Simulation summary

Compound; Symmetry; System; Method; Remark; Result; experimental value
Gd3PtP3 (gadolinium platinum phosphide); #194; -; r²SCAN; -; volume 21.9 Å³ per atom; -
CaCN2; #166; -; r²SCANh; -; volume 14.5 Å³ per atom; volume 14.54 Å³/atom (diffraction)
PtZrO4 (platinum zirconium oxide); #65; -; r²SCAN; -; bulk modulus 235 GPa; -
Nb2TcSe (niobium technetium selenide); #129; -; r²SCAN; -; bulk modulus 74 GPa; -
MgSnN2; P-4m2; wavelength: 470, thickness: 500, diameter: 20, bias: 1.2, gap: HSE06, bands: semilocal, hole mobility: 51; HSE06, with r²SCAN's spin-orbit correction; with an input set by hand; theoretical band gap in the photodiode 2.03 eV; -
MoWTe2Se2; #187; carriers: holes; full matrix elements in PBEsol, on HSE06's bands; -; hole mobility from full matrix elements 31 cm²/(V s); -
Mg2Sb3B4F25; #1; -; r²SCAN, static, by perturbation theory; -; "largest static d for like polarisations 1.70 pm/V; powder-averaged static d 0.93 pm/V"; -
La3RhO7; Cmcm; -; HSE06, on the structure from r²SCAN, of the electrons alone, at long wavelengths; -; "refractive index in HSE06 2.473; birefringence in HSE06 0.077"; -
BeAg2GeS4; #82; -; r²SCAN, without spin-orbit coupling, over all directions; -; mean electron mass 0.26 electron masses; -
Gd2FeOsB4 (gadolinium iron osmium boride); #11; (101)-oriented surface; r²SCAN; -; surface energy 1.55 J/m²; -
GaMg2SbN4(110); #121; -; r²SCAN; -; surface energy 2.09 J/m²; -
HgCs2SiSe4; #70; -; r²SCAN; -; energy of formation -0.92 eV per atom; -
InAl11O17 (indium aluminum oxide); #194; -; HSE; -; volume 10.7 Å³ per atom; -
ScTe (scandium telluride); #129; -; PBEsol with the coupling to phonons; -; Sommerfeld coefficient γ 4.20 mJ/(mol K²); -
NaPbBiSe3 (sodium lead bismuth selenide); #44; -; r²SCAN+rVV10; -; volume 27.1 Å³ per atom; -
BaPdF6 (barium palladium fluoride); #166; -; r²SCAN; -; net moment 0.00 μB per atom; -
BaYCu11O8 (barium yttrium copper oxide); #17; -; r²SCAN+U; -; energy of formation -1.17 eV per atom; -
Ni2Ir3TaO12 (nickel iridium tantalum oxide); #65; gap: HSE06, wavelength: 193, period: 100, width: 30, height: 150; Meep, on r²SCAN; -; "wire-grid extinction ratio at 193 nm 28.8 dB; wire-grid transmittance at 193 nm 28 %"; -
Ca5Sb2Te2; #64; -; derived from AMSET without the carriers' screening of phonons (r²SCAN's bands fitted to HSE06's, with spin-orbit coupling), and from the phonons' Boltzmann equation (r²SCAN+rVV10); -; peak figure of merit with holes at 600 K for the lattice scaled from 300 K 0.28; -
Sr-Mg-Zn compound SrMg3Zn2; #191; -; r²SCAN; -; "density 3.40 g/cm³; energy above competing phases 23 meV/atom; cohesive energy 1.78 eV/atom; states at Fermi level 0.59 per eV per atom"; -
perovskite NbCaO3; -; -; r²SCAN; -; "root-mean-square Fermi velocity 4.89 10⁵ m/s; plasma frequency along a 4.23 eV; plasma frequency along b 4.03 eV; plasma frequency along c 3.88 eV"; -
Fr2Cs2Se (francium cesium selenide); #166; -; r²SCAN; -; volume 75.5 Å³ per atom; -
PbRu2O6; P-31m; -; HSE; -; theoretical least direct gap 1.61 eV; -
Ga3CuAs2Te2; #115; -; Boltzmann equation in r²SCAN+rVV10; -; "share of the lattice thermal conductivity that is tunnelling between modes at 300 K by the Boltzmann equation in r2SCAN 0.48 %; ratio of the best direction's lattice thermal conductivity to the worst's at 300 K by the Boltzmann equation in r2SCAN 1.58; lattice thermal conductivity in its worst direction at 300 K by the Boltzmann equation in r2SCAN 9.88 W/(m K); mean width of the phonons, as a share of their frequency, at 300 K by the Boltzmann equation in r2SCAN 0.69 %; mean lattice thermal conductivity at 300 K by the Boltzmann equation in r2SCAN 13.74 W/(m K)"; -